Simulation summary

According to r²SCAN, anti-CdI2-type tantalum hemicarbide has a mean specific surface energy of the Wulff polyhedron of 2.84 J m-2, an area fraction of the dominant facet family in the Wulff shape of 75 %, a flatness of the crystal's equilibrium form of 1, an elongation of the equilibrium crystal shape of 1.01, a Wulff shape sphericity Ψ of 0.88 and a formation energy at a particle size of 5 nm of -0.363 eV atom⁻¹.

According to r²SCAN, BaYSnS (Cmcm) has a net spin moment of 0.0 Bohr magnetons per atom.

At the PBE level, La₂Sb (I4/mmm) shows a V/N of 33 Å^3/atom. Measurements on it find a volume of 32.32 Å³/atom (diffraction).

At the r²SCAN+U level, copper(II) dichromate (CuCr₂O₇) (P1̄) shows a V/N of 15 Å^3/atom.

According to HSE06+D3, Al₂CdPoTe₃ (Cm) has an E_form of -0.4 eV atom⁻¹.

At the HSE06 defect energies with mass action level, WSe2, doped with 10^20.55 cm⁻³ Nb, grown at 900 °C with anion share 0.5 shows a log₁₀(p/cm⁻³) of 20.55, a log10 concentration at the solubility limit (at./cm³) of 20.89 and a dopant supersaturation of -0.198 eV.

According to r²SCAN, antiperovskite PbCa₃O has a V/N of 23 Å^3/atom. As measured, it has a volume of 22.77 Å³/atom (diffraction).

At the r²SCAN+rVV10 level, KCl·H₂O (Pmma) shows a theoretical density of 1.70 g/cm3, a decomposition energy ΔEd (compound minus competing phases) of 29 meV/atom and a cohesive energy of 3.48 eV atom⁻¹.

According to r²SCAN, InNaTe₂O₈ (P2/c) has a net spin moment of 0.0 Bohr magnetons per atom.

At the r²SCAN level, RePt3B (P-3m1) shows a calculated band gap of 0.0 eV.

At the DFT code (PBEsol) level, Al2O3: α-Al2O3 with 1 Hf and 1 Mg added, and 3 Al removed, in charge state −1, structure c5f041 shows an energy relative to the initial configuration of -0.40 eV.

At the RPBE harmonic vibrations level, Os(0001)-supported Pt₃In with an intermediate rhenium layer (strain +1.3%, temperature 250 °C) shows a metal–CO stretching frequency for on-top CO of 429 cm-1 and a C-O stretch freq. (CO, top site) of 2038 cm-1.

According to our DFT code (LDA), HfN on nitride planes Al·Ga·Al·Ga·Al·Ga·Al·Ga·Al·Ga·Al on GaN at +0% strain, In in channel plane 2 (remark: planes in order from the GaN) has a ns of 18.2 10¹²/cm², a mean barrier height ⟨ΦB⟩ of 0.739 eV, a minimum intralayer buckling δ_min of the nitride planes of 0.55 Å, an electron gas depth of 3.09 Å and a subband energy separation of 0.851 eV.

According to r²SCAN+rVV10, LiZn2GaO4 (I-4) has a calculated band gap of 2.4 eV.

At the r²SCAN+rVV10 level, the (001) surface of TlInCl6 (C2) shows a valence band maximum below the vacuum level of 8.4 eV.

At the r²SCAN level, LuLiO₂ (Pnma) shows a net spin moment of 0.0 Bohr magnetons per atom.

According to r²SCAN, Pt₆YB₂ (R3̄m) has a V/N of 15 Å^3/atom.

At the r²SCAN level, sodium aluminum carbonate hydroxide (NaAl(CO₃)(OH)₂) (Imma) shows a net spin moment of 0.0 Bohr magnetons per atom.

At the r²SCAN+rVV10 level, Zr₇N₈ (Fm3̄m) shows a theoretical density of 6.61 g/cm3, a decomposition energy ΔEd (compound minus competing phases) of 19 meV/atom, a cohesive energy of 7.29 eV atom⁻¹ and a DOS at EF of 0.19 per eV per atom.

At the r²SCAN+rVV10 level, LaPd3Se4 (Pm-3n) shows an E_form of -1.0 eV atom⁻¹.

At the r²SCAN level, lithium tellurate (Li₂TeO₄) (C2/c) shows a V/N of 11 Å^3/atom. Experimentally, Li2TeO4 (P4122) has a volume of 10.82 Å³/atom (diffraction).

At the r²SCAN level, LaIrSi3 (I4mm) shows a theoretical density of 7.60 g/cm3, a decomposition energy ΔEd (compound minus competing phases) of -74 meV/atom, a cohesive energy of 5.91 eV atom⁻¹ and a DOS at EF of 0.31 per eV per atom.

According to r²SCAN, a (001)-oriented CdNd₈S₉F₈ surface (I4/mmm) (another cut) has a surface energy γ of 0.6 J m-2.

At the r²SCAN+rVV10 level, ZrNCl (R-3m) shows a net spin moment of 0.0 Bohr magnetons per atom.

At the r²SCAN level, NiLa₂Ba₄O₈ (I4/mmm) shows a theoretical density of 6.38 g/cm3, a decomposition energy ΔEd (compound minus competing phases) of 65 meV/atom and a cohesive energy of 5.71 eV atom⁻¹.

According to r²SCAN, the (202̄1) facet of magnesium stannide (Mg₂Sn) (P6̄2m) has a surface energy γ of 0.7 J m-2.

According to r²SCAN, WTa₃B₄ (Amm2) has a theoretical density of 14.55 g/cm3, a decomposition energy ΔEd (compound minus competing phases) of 0 meV/atom, a cohesive energy of 7.84 eV atom⁻¹ and a DOS at EF of 0.27 per eV per atom.

At the r²SCAN+rVV10 level, Bi2O3 (P-3m1) shows a theoretical density of 10.22 g/cm3, a decomposition energy ΔEd (compound minus competing phases) of 89 meV/atom and a cohesive energy of 3.98 eV atom⁻¹. In experiments on Bi2O3 (P21/c), the cohesive energy is 1735.6 kJ/mol (298.15 K, enthalpy of atomisation at 298 K). In experiments on Bi2O3 (α, P21/c), the density is 9.39 g/cm³.

According to r²SCAN, LaTeS (Cmce) has a V/N of 31 Å^3/atom.

At the r²SCAN level, BaNa₂RbH₅ (C2) shows a net spin moment of 0.0 Bohr magnetons per atom.

At the VASP (rev-vdW-DF2) level, SiO₂-LAU at T = 365 K and p = 4 bar (Xe alone) shows an intracrystalline diffusion barrier of 9.73 RT and a log₁₀ of Henry's constant KH in mmol/(g·bar) of 1.10.

According to r²SCAN, a (210)-oriented MgLuLa₂ surface (Fm3̄m) has a surface energy γ of 0.9 J m-2.